Computed values

## AlBN$_2$ (space group Amm2), at 2 GPa
HSE06@PBE results
theoretical lowest direct bandgap: 4.535 eV

## Ge$_2$SSe (space group Pmn2$_1$)
HSE06@PBE results
theoretical lowest direct bandgap: 1.632 eV
measured: Ge2SSe (alloy, Pnma): smallest direct gap = 1.38 eV (polarised absorption and photoreflectance)